Simulation summary

When monoclinic ILaN2Th (P21/m) is calculated with MACE-MPA-0 (machine-learned potential) (remark: without LO-TO splitting), the top zone-centre optical mode is 552 1/cm. When trigonal AlHgIS (P3m1) is calculated with DFT (LDA) (remark: without LO-TO splitting), the top zone-centre optical mode is 445 1/cm. We ran PET-OMat-S (machine-learned potential) on hexagonal C2VW (P-6) (remark: without LO-TO splitting) and found that its top zone-centre optical mode is 799 1/cm. When orthorhombic AlGa3N2Sb2 (Pmm2) is calculated with hybrid DFT (HSE06) (remark: without LO-TO splitting), the top zone-centre optical mode is 708 1/cm. We ran rVV10 on trigonal HfSnTe4 (P3m1) (remark: without LO-TO splitting) and found that its top zone-centre optical mode is 163 1/cm. We ran DFT (PBEsol) on trigonal AgGaHP (P3m1) (same cell size and shape as KGaPH) (remark: without LO-TO splitting) and found that its top zone-centre optical mode is 1532 1/cm. We ran hybrid DFT (HSE06) on RaMgPH (P3m1) (+1% biaxial strain in the (0001) plane, other dimensions held) (remark: without LO-TO splitting) and found that its top zone-centre optical mode is 1012 1/cm. We ran r2SCAN+D4 on tetragonal F4MgRbTl (I4mm) (biaxial ε_∥ = +2.4%, (001) plane) (remark: without LO-TO splitting) and found that its top zone-centre optical mode is 473 1/cm. We ran HISS on hexagonal Pt3Si2Zr (P6/mmm) (remark: without LO-TO splitting) and found that its top zone-centre optical mode is 435 1/cm. We ran AM05 on TiOsCoGa (F-43m) (remark: without LO-TO splitting) and found that its top zone-centre optical mode is 265 1/cm. When tetragonal PtSi2V2 (P4/mbm) is calculated with MACE-MPA-0 (machine-learned potential) (remark: without LO-TO splitting), the top zone-centre optical mode is 405 1/cm. When hexagonal C3Si2Ti (P63mc) is calculated with DFT (r2SCAN) (remark: without LO-TO splitting), the top zone-centre optical mode is 874 1/cm. We ran DFT (PBEsol) on PbZrP2O8 (P-3m1) (on the lattice of BaZrP2O8) (remark: without LO-TO splitting) and found that its top zone-centre optical mode is 1140 1/cm. When MgAgAs-type GePtTi is calculated with PET-OMat-S (machine-learned potential) (remark: without LO-TO splitting), the top zone-centre optical mode is 235 1/cm. When rhombohedral BNi3 (R-3c) (same cell size and shape as Ni3C) is calculated with DFT (PBEsol) (remark: without LO-TO splitting), the top zone-centre optical mode is 717 1/cm. When orthorhombic AlRhRu (Cmcm) (same cell size and shape as RuCoAl) is calculated with DFT (r2SCAN) (remark: without LO-TO splitting), the top zone-centre optical mode is 403 1/cm. When tetragonal BCaN2Na (I-4m2) is calculated with PET-OMAD-S (machine-learned potential) (remark: without LO-TO splitting), the top zone-centre optical mode is 1648 1/cm. When tetragonal NiPd2 (I4/mmm) is calculated with hybrid DFT (HSE06) (remark: without LO-TO splitting), the top zone-centre optical mode is 233 1/cm. We ran DFT (PBEsol) on monoclinic HOSeY (P21/m) (biaxial ε_∥ = -3%, (001) plane) (remark: without LO-TO splitting) and found that its top zone-centre optical mode is 3455 1/cm. Experimentally, unstrained SnTe (rock salt, Fm-3m) has a zone-centre TO phonon of 3.2 meV (4 K). We ran DFT (LDA) on β-SnTe (uniaxial strain ∥ [001]: -2.25%) (remark: without LO-TO splitting) and found that its top zone-centre optical mode is 59 1/cm. We ran MACE-MPA-0 (machine-learned potential) on NiAs-type STi (biaxial ε_∥ = -2.4%, (10-10) plane) (remark: without LO-TO splitting) and found that its top zone-centre optical mode is 364 1/cm. We ran MACE-MPA-0 (machine-learned potential) on HfTiAu2 (P4mm) (remark: without LO-TO splitting) and found that its top zone-centre optical mode is 248 1/cm. When tetragonal OSc2Y2 (P4/mmm) is calculated with AM05 (remark: without LO-TO splitting), the top zone-centre optical mode is 422 1/cm. Experimentally, unstrained KNbO3 (orthorhombic perovskite, Amm2) has a highest zone-centre phonon of 602 cm⁻¹ (ceramic, 300 K, Raman scattering). When KNbO3 (Amm2) (+2.25% shear strain between [001] and [100]) is calculated with DFT (r2SCAN) (remark: without LO-TO splitting), the top zone-centre optical mode is 608 1/cm.